{"formula": "triclinic B2BaSe6Si", "sg": "P1", "xc": "PBEsol", "computed maximum bandgap in the neighbourhood of the Fermi energy [eV]": 2.039, "computed occupied-unoccupied gap [eV]": 2.039}
{"formula": "MgHg2S3", "sg": "Imm2", "case": "(010) surface, 18.4 Å film", "xc": "LDA", "electron affinity [eV]": 5.3}
{"formula": "trigonal Ag3Ca2Mg", "sg": "P-3m1", "xc": "r²SCAN", "heat of formation [eV/atom]": -0.2}
{"formula": "rhombohedral palladium monotelluride", "sg": "R3m", "case": "(11-20) surface, slab thickness = 5.5 Å", "xc": "vdW-DF-cx", "N(E) within ~0.2 eV of EF [states/eV per atom]": 0.558}
{"formula": "YScInAl", "sg": "F-43m", "xc": "v2-sregTM", "remark": "doubtful", "avg. Fermi velocity vF [10⁵ m/s]": 3.233}
{"formula": "trigonal BrSbTe", "sg": "P3m1", "case": "atomically thin sheet, 2L", "xc": "HSE12", "remark": "doubtful", "electron affinity [eV]": 5.7}
{"formula": "rhombohedral MoN2Zr", "sg": "R-3", "case": "Nb substituting for Zr (site 2 of 2), 1 of 12 replaced", "xc": "SevenNet-l3i5 (machine-learned potential)", "energy of substitution [eV]": 0.9}
{"formula": "Pt4S3Se4Te", "sg": "Cm", "case": "neutral Se-on-S antisite (site 1 of 3), 24-atom cell", "xc": "rVV10", "remark": "doubtful: it relaxed to a cell whose proportions differ from the given one's by over 8%", "N(E) within ~0.4 eV of EF [states/eV per atom]": 0.265}
{"formula": "trigonal AlSiY", "sg": "P31m", "case": "neutral O in an interstitial position, 27-site supercell, all Δμ = 0 relative to the elemental phases", "xc": "LDA", "remark": "doubtful: it includes the strain energy of another functional's geometry", "energy of formation [eV]": -4.2}
{"formula": "CrGeTa", "case": "slab model of the (10-10) surface, slab thickness of about 12 Å, indexed in the ordered cell, Ta atoms nearest the surface replaced with Zr", "xc": "HSE06", "remark": "doubtful", "workfunction [eV]": 3.9}
{"formula": "orthorhombic titanium aluminide", "sg": "Pmma", "xc": "vdW-DF3-opt2", "N(E) within ~0.4 eV of EF [states/eV per atom]": 1.002}
{"formula": "TiCuNi4", "sg": "R3m", "xc": "LDA", "average volume per atom [Å^3/atom]": 11}
{"formula": "tetragonal Co5In2Ni", "sg": "I4/mmm", "xc": "HSE06", "N(E) within ~0.4 eV of EF [states/eV per atom]": 0.375, "near-EF spin polarization [%]": -30.71, "maximum local spin moment [Bohr magnetons]": 1.757}
{"formula": "tetragonal titanium phosphide", "sg": "I41md", "xc": "r²SCAN", "N(E) within ~0.4 eV of EF [states/eV per atom]": 0.509, "near-EF spin polarization [%]": -4.73, "maximum local spin moment [Bohr magnetons]": 0.543}
{"formula": "orthorhombic InSbSe3", "sg": "Cmc21", "case": "atomically thin sheet, 2L", "xc": "TM", "computed VBM–CBM gap [eV]": 0.5, "measured": "bulk InSbSe3 (α, orthorhombic): band gap 1.1 eV"}
{"formula": "tetragonal AlNb2Ta", "sg": "P4/mmm", "case": "(110) surface, slab thickness = 4.8 Å", "xc": "optPBE-vdW", "remark": "doubtful: it includes the strain energy of another functional's geometry", "surface energy per unit area [J/m2]": 2.1}
{"formula": "Y3PtAl3Ge2", "sg": "P-62m", "case": "(10-10) surface, 12.0 Å film", "xc": "r2SCAN+D3(BJ)+SOC", "computed VBM–CBM gap [eV]": 0.0}
{"formula": "tetragonal Ge2SnYb2", "sg": "P4/mbm", "case": "neutral Ge-on-Sn antisite, 30-site supercell, all Δμ = 0 relative to the elemental phases", "xc": "HSE06", "remark": "doubtful: it includes the strain energy of another functional's geometry", "energy of formation [eV]": 0.4}
{"formula": "monoclinic AuC2Nb4Sn", "sg": "C2/m", "xc": "HSE06", "computed VBM–CBM gap [eV]": 0.0}
{"formula": "tetragonal CoGa3", "sg": "P42/mnm", "xc": "PBEsol", "average volume per atom [Å^3/atom]": 15, "measured": "volume 15.60 Å³/atom (diffraction)"}
{"formula": "V8Cr", "sg": "I4/mmm", "case": "(101) surface, 8.4 Å film", "xc": "SevenNet-l3i5 (machine-learned potential)", "surface energy per unit area [J/m2]": 2.8}
{"formula": "Fe2Ge", "case": "(110) film, about 11 Å thick, with Co for the outermost Fe", "xc": "HISS", "workfunction [eV]": 4.5}
{"formula": "tetragonal Al5CuNi4", "sg": "P4/mmm", "xc": "r²SCAN", "a-axis lattice constant [Å]": 2.877, "length of lattice vector c [Å]": 14.42, "theoretical density [g/cm3]": 6.026, "mean nearest-neighbour (NN) spacing [Å]": 2.480, "mean Cu–neighbor distance (14 nearest neighbors) [Å]": 2.699}
{"formula": "monoclinic AlBiTe3", "sg": "P21/m", "case": "(110) surface, slab thickness = 11.1 Å", "xc": "HSE06", "surface energy per unit area [J/m2]": 0.2}
{"formula": "tetragonal AgAuSc", "sg": "I4mm", "case": "(110) surface, slab thickness = 5.0 Å", "xc": "r²SCAN", "mean nearest-neighbour (NN) spacing [Å]": 2.801, "film thickness measured between the outermost atomic centers [Å]": 2.520, "shortest interatomic distance d_min [Å]": 2.769}
{"formula": "tetragonal AuCuPtTi", "sg": "I-4m2", "case": "(100) surface, slab thickness = 11.7 Å", "xc": "r²SCAN", "surface energy per unit area [J/m2]": 1.9}
{"formula": "W2B", "sg": "I4/mcm", "case": "Mn substituting for W, 25% Mn", "xc": "PBEsol", "N(E) within ~0.4 eV of EF [states/eV per atom]": 0.585, "near-EF spin polarization [%]": -7.74, "M_tot per cell [Bohr magnetons]": 1.425, "maximum local spin moment [Bohr magnetons]": 1.413}
{"formula": "tetragonal Ba2Ge2MgO7", "sg": "P-421m", "case": "S substituting for O (next to 1 Ge), 1 of 14 replaced", "xc": "HSE06", "energy of substitution [eV]": 2.3}
{"formula": "tetragonal Ga5Mn", "sg": "I4/mcm", "xc": "LDA", "N(E) within ~0.4 eV of EF [states/eV per atom]": 0.650, "near-EF spin polarization [%]": -26.22, "maximum local spin moment [Bohr magnetons]": 1.681}
{"formula": "NiBi2", "sg": "Pa-3", "xc": "r²SCAN", "N(E) within ~0.4 eV of EF [states/eV per atom]": 0.469}
{"formula": "rhombohedral Ir3Sc4", "sg": "R-3m", "xc": "r²SCAN", "average volume per atom [Å^3/atom]": 19}
{"formula": "tetragonal CoTi2", "sg": "I4/mmm", "xc": "BLYP", "net magnetization [μ_B/atom]": 0.1}